First-principles data

gadolinium oxide (R-3c)
functional: PET-OMat-S (machine-learned potential)
volume: 16 Å³/atom
measured: Gd2O3 (Ia-3): volume = 15.70 Å³/atom (diffraction)

HZO(010) surface (Pc), 10.6 Å thick film
functional: PBE
surface energy: 1.1 J/m2